Crystal; Symmetry; Case; Functional; Remark; Result; expt.
Ti₄CoPt; P4/mmm, tetragonal; -; PBEsol; -; "polycrystalline shear wave velocity 2.793 km s⁻¹; θ_D from elastic constants 381.0 K"; -
wurtzite-derived Mg₂PN₃; -; under uniaxial strain of -1.2% in the [010] direction; RS-DDH; -; calculated energy band gap 5.8 eV; unstrained Mg2PN3 (Cmc21): band gap 5.3 eV (powder, N K-edge X-ray emission and absorption spectroscopy)
Ge2Si11C; Imm2; -; LDA; doubtful: it includes the strain energy of another functional's geometry; formation enthalpy 0.1 eV per atom; -
K₈NaLi₃As₄; Imm2, orthorhombic; -; r2SCAN; -; "D_calc 2.271 g/cm^3; mean nearest-neighbor separation 3.133 Å; lattice parameter a 5.077 Å; b-axis lattice constant 21.57 Å; length of lattice vector c 8.765 Å; avg. 1NN shell distance (As site) 3.139 Å"; -
CrAg3; Pm-3m; -; TM; -; "density of states N(E) averaged over approximately E_F ± 0.2 eV 0.337 states/eV per atom; average Fermi velocity 7.357 10⁵ m/s; spin polarization near the Fermi level -20.95 %; max. atomic spin moment m_s 3.891 Bohr magnetons"; -
stannite-type Cu₂HgGeS₄; -; ε_biax = +1% in the (100) plane; PBEsol; -; mean atomic volume 20 Å³ per atom; unstrained Cu2HgGeS4 (I-42m): volume 19.84 Å³/atom (diffraction)
Bi₂YS₄Cl; C2/m, monoclinic; -; r2SCAN; -; "D_calc 5.609 g/cm^3; mean nearest-neighbor separation 2.764 Å; lattice parameter a 12.83 Å; b-axis lattice constant 3.977 Å; length of lattice vector c 8.595 Å; lattice parameter β (conventional cell) 115.1 deg"; -
TiMnIrNi; P4₂/mmc, tetragonal; -; PBEsol; doubtful: it relaxed to a cell whose proportions differ from the given one's by over 8%; "density of states N(E) averaged over approximately E_F ± 0.2 eV 0.834 states/eV per atom; spin polarization near the Fermi level -19.41 %; Hill-averaged shear modulus G_H 104.1 GPa; E_VRH 268.6 GPa; C11 283.3 GPa; C12 141.5 GPa"; -
SiCl₂F₃I; Cmce, orthorhombic; -; HSE06+D3(BJ); -; "calculated lowest direct bandgap 3.831 eV; directional harmonic mean hole mass ⟨1/m_h*⟩⁻¹ 1.331 m_e"; -
Ba₃La₄O₉; R3, rhombohedral; -; PBEsol; doubtful; directional harmonic mean hole mass ⟨1/m_h*⟩⁻¹ 2.199 m_e; -
L12 TaIr₃; Pm3̄m, cubic; -; PBEsol; -; "C44 277.5 GPa; Voigt-Reuss-Hill Poisson ratio ν_VRH 0.237; polycrystalline longitudinal elastic wave velocity v_l 5.535 km s⁻¹; polycrystalline shear wave velocity 3.248 km s⁻¹; θ_D from elastic constants 438.2 K"; -
Cs₂NbBr₂I₄; I4/mmm, tetragonal; -; SevenNet-0 (machine-learned potential); -; mean atomic volume 45 Å³ per atom; -
ordered NiSi₀.₂₅Ge₀.₇₅; Pm, monoclinic; ε_biax = -1.5% in the (010) plane; MACE-MPA-0 (machine-learned potential); -; mean atomic volume 13 Å³ per atom; -
PtPd₃Ni₂Si₃; Amm2, orthorhombic; ε_biax = +1.5% in the (001) plane; PET-OMat-S (machine-learned potential); -; "strain-induced change in total energy 3.691 meV per atom; average in-plane normal stress (+ tensile, − compressive) 2.858 GPa"; -
Ti₆AlSn; Pmm2, orthorhombic; -; r2SCAN; -; formation enthalpy -0.3 eV per atom; -
Pd₄AuIn; C2/m, monoclinic; ε_biax = -1.6% in the (001) plane; LDA; -; density of states N(E) averaged over approximately E_F ± 0.2 eV 0.447 states/eV per atom; -